{"formula": "B2 MnNi", "case": "under biaxial strain of -1% in the (001) plane", "xc": "LDA", "mean atomic volume [Å^3/atom]": 11.4, "measured": "unstrained MnNi (Pm-3m): volume = 13.23 Å³/atom (diffraction)"}
{"formula": "Co₃IrSi₈", "sg": "No. 166", "case": "at p = 7.5 GPa", "xc": "GFN1-xTB (tight binding)", "mean atomic volume [Å^3/atom]": 13.8}
{"formula": "AlBNSb", "sg": "No. 25", "xc": "PBE", "mean atomic volume [Å^3/atom]": 15.0}
{"formula": "NaMgSb", "sg": "P4/nmm", "xc": "PET-OMat-S (machine-learned potential)", "mean atomic volume [Å^3/atom]": 28.0, "measured": "volume = 27.57 Å³/atom (diffraction)"}
{"formula": "Al₃Cu₂Ni", "sg": "No. 164", "xc": "MACE-MPA-0 (machine-learned potential)", "mean atomic volume [Å^3/atom]": 12.7}
{"formula": "ZnCdSe₂", "sg": "No. 166", "xc": "PBE", "mean atomic volume [Å^3/atom]": 21.5}
{"formula": "Ni₄PtFe₃Mn₂", "sg": "No. 99", "xc": "MACE-MPA-0 (machine-learned potential)", "mean atomic volume [Å^3/atom]": 12.4}
{"formula": "Ti₂HfSn₃O₉", "sg": "No. 99", "xc": "SevenNet-0 (machine-learned potential)", "mean atomic volume [Å^3/atom]": 13.9}
{"formula": "NbWSe4", "sg": "P-6m2", "xc": "LDA", "mean atomic volume [Å^3/atom]": 20.3}
{"formula": "Bi₃SbTe₆", "sg": "No. 6", "case": "under biaxial strain of -1.5% in the (001) plane", "xc": "SevenNet-0+D3(BJ) (machine-learned potential)", "mean atomic volume [Å^3/atom]": 32.6}
{"formula": "orthorhombic ytterbium dihydride", "xc": "MACE-MPA-0 (machine-learned potential)", "mean atomic volume [Å^3/atom]": 11.3, "measured": "volume = 11.78 Å³/atom (diffraction)"}
{"formula": "LiOH", "sg": "R3m", "case": "-3% uniaxial strain along [0001]", "xc": "PBEsol", "mean atomic volume [Å^3/atom]": 7.3, "measured": "unstrained LiOH (P4/nmm): volume = 9.08 Å³/atom (diffraction)"}
{"formula": "Cd₈SSeTe₆", "sg": "No. 25", "case": "under biaxial strain of +1% in the (100) plane", "xc": "PET-OMAD-S (machine-learned potential)", "mean atomic volume [Å^3/atom]": 32.4}
{"formula": "AlGa₅N₄As₂", "sg": "No. 156", "xc": "PET-MAD-S 1.6 (machine-learned potential)", "mean atomic volume [Å^3/atom]": 14.5}
{"formula": "Cu4ClI3", "sg": "Cm", "case": "at 0.5 GPa", "xc": "GFN1-xTB (tight binding)", "mean atomic volume [Å^3/atom]": 27.2}
{"formula": "NbTaN", "sg": "No. 129", "xc": "PBEsol", "mean atomic volume [Å^3/atom]": 12.9}